DFT results

H2NaO2Rb [Pm], +2% equibiaxial strain in (001) / PBE (remark: without LO-TO splitting) / highest zone-center phonon frequency 3732 cm⁻¹
alpha-sodium molybdate, +1% equibiaxial strain in (001) / PBEsol (remark: without LO-TO splitting) / highest zone-center phonon frequency 892 cm⁻¹ [experimental value: unstrained Na2MoO4 (cubic spinel, Fd-3m): highest zone-centre phonon = 888 cm⁻¹ (powder, 300 K, Raman spectroscopy)]
wurtzite MgO [P63mc] / PBEsol (remark: without LO-TO splitting) / highest zone-center phonon frequency 526 cm⁻¹ [experimental value: MgO (rocksalt, Fm-3m): highest zone-centre phonon = 396.5 cm⁻¹ (single crystal, 295 K, infrared reflectance)]
B2 MoW / PET-MAD-S 1.6 (machine-learned potential) (remark: without LO-TO splitting) / highest zone-center phonon frequency 178 cm⁻¹
Heusler TiCo2Sn [Fm-3m] / PET-OMat-S (machine-learned potential) (remark: without LO-TO splitting) / highest zone-center phonon frequency 224 cm⁻¹
PbSe2Sn [R-3m], -3.6% equibiaxial strain in (10-10) / r2SCAN (remark: without LO-TO splitting) / highest zone-center phonon frequency 150 cm⁻¹
hcp Cu [P63/mmc], +1% biaxial strain in the (0001) plane / EAM (force field) (remark: without LO-TO splitting) / highest zone-center phonon frequency 264 cm⁻¹
Ge3Si [P3m1], +0.75% biaxial strain in the (0001) plane / Tersoff (force field) (remark: without LO-TO splitting) / highest zone-center phonon frequency 426 cm⁻¹